Simulation summary

r2SCAN+D3(BJ)-ATM gives NbO3Rb [R3m] a volume of 14 Å³ per atom. Experimentally, NbO3Rb (P-1) has a volume of 17.24 Å³/atom (diffraction).
DFT-PBEsol gives Ge2In2S7 [Fd-3m] (at 6 GPa) a volume of 19 Å³ per atom.
hybrid DFT (HSE06) predicts that Al9NiRu2Ti4 [P4mm] (+1% uniaxial strain along [001]) has a volume of 15 Å³ per atom.
DFT-PBEsol gives YBiO4 [I41/amd] (-0.8% biaxial strain in the (001) plane) a volume of 15 Å³ per atom.
HSE06+D3 predicts that GeCl3F3Si [C2/m] has a volume of 25 Å³ per atom.
DFT (r2SCAN) predicts that Mo4Nb2W [Fmm2] has a volume of 16 Å³ per atom.
rev-vdW-DF2 predicts that S2Sb [C2/m] has a volume of 23 Å³ per atom.
PBEsol+D3 predicts that AsBaHMg [P4/nmm] has a volume of 22 Å³ per atom.